Computed values

## BaSrScNbO$_{6}$ (No. 8)
r2SCAN results
cell volume per atom: 13.6 Å3/atom

## Sr$_{3}$Sc$_{2}$Cu$_{2}$O$_{5}$Te$_{2}$ (No. 139)
r2SCAN results
m$_{h}$* (harmonic average over directions): 0.643 m0

## Pd2Si3 (P63/mmc)
LDA results
average DOS within approximately ±0.2 eV of the Fermi level: 0.273 states/eV per atom

## LiRuAs (No. 189)
HSE06 results
average DOS within approximately ±0.2 eV of the Fermi level: 0.231 states/eV per atom

## Zn$_{5}$CdO$_{6}$ (No. 155)
PET-OMat-S (machine-learned potential) results
cell volume per atom: 12.6 Å3/atom

## ZnSe (No. 156)
r2SCAN results
theoretical VBM–CBM gap: 1.89 eV
expt.: ZnSe (F-43m): band gap 2.82 eV

## Zr3ON (R32)
HSE12 results
average DOS within approximately ±0.2 eV of the Fermi level: 0.297 states/eV per atom

## BaCaZn (No. 123)
PET-MAD-S 1.6 (machine-learned potential) results
formation enthalpy: -0.13 eV per atom

## InGaAl2Sb4 (Amm2)
PBEsol results
incompressibility: 50 GPa

## BaSnS$_{3}$ (No. 12)
PBEsol results
remark: doubtful
m$_{h}$* (harmonic average over directions): 0.584 m0

## stannite-type Ag$_{2}$ZnSnS$_{4}$
PET-OMAD-S (machine-learned potential) results
cell volume per atom: 22.3 Å3/atom

## MoRu (No. 11)
r2SCAN results
⟨d$_{NN}$⟩ (Ru site, 12-fold coordination): 2.742 angstrom

## CuAuSn (No. 216)
revTPSS results
theoretical VBM–CBM gap: 0.00 eV

## ScTiCu (No. 129)
PBEsol results
remark: without LO-TO splitting
highest optical phonon frequency at Γ: 288 cm-1

## Zn2Mg2SeTe3 (R3m)
vdW-DF-cx results
cell volume per atom: 30.1 Å3/atom

## Ti2TaNbGe4As4 (I4mm)
LDA results
average DOS within approximately ±0.4 eV of the Fermi level: 0.291 states/eV per atom
enthalpy of mixing ΔH$_{mix}$ from the P4mm end members TiNbGe$_{2}$As$_{2}$ and TiTaGe$_{2}$As$_{2}$: -0.171 meV per atom

## AgPdSn (No. 8), at the lattice parameters of AgInSn
WC results
theoretical VBM–CBM gap: 0.00 eV

## Li4CuNBrCl (Imm2), -1% biaxial strain in the (010) plane
DSH results
theoretical E$_{g}$ (direct): 3.772 eV

## tetragonal SrMoO$_{4}$, under biaxial strain of +3% in the (100) plane
r2SCAN+rVV10 results
strain-induced change in total energy: 8.540 meV per atom
half-trace of the in-plane stress tensor (compression negative): 3.086 GPa

## ordered ZnS$_{0.8}$Te$_{0.2}$ (No. 156)
r2SCAN+D3(BJ)-ATM+SOC results
theoretical E$_{g}$ (direct): 0.356 eV

## Zn$_{3}$S$_{2}$Se (No. 156), under biaxial strain of +1.5% in the (0001) plane
Stillinger-Weber (force field) results
cell volume per atom: 21.2 Å3/atom

## SrSn$_{5}$ (No. 191)
r2SCAN results
formation enthalpy: -0.20 eV per atom

## SrCaAl4O8 (Pm)
r2SCAN results
average bond length from Ca to its 7 closest atoms: 2.470 angstrom
average bond length from Sr to its 7 closest atoms: 2.499 angstrom

## BaAl$_{2}$Se$_{4}$ (No. 40)
r2SCAN results
mass density: 3.964 g/cm³
mean nearest-neighbour distance: 2.509 angstrom
a-axis lattice constant: 11.02 angstrom
b lattice parameter: 11.64 angstrom
lattice parameter c: 6.627 angstrom
⟨d$_{NN}$⟩ (Se site, 2-fold coordination): 2.387 angstrom
expt.: BaAl2Se4 (P4/nnc): density 4.18 g/cm³ (directly measured density)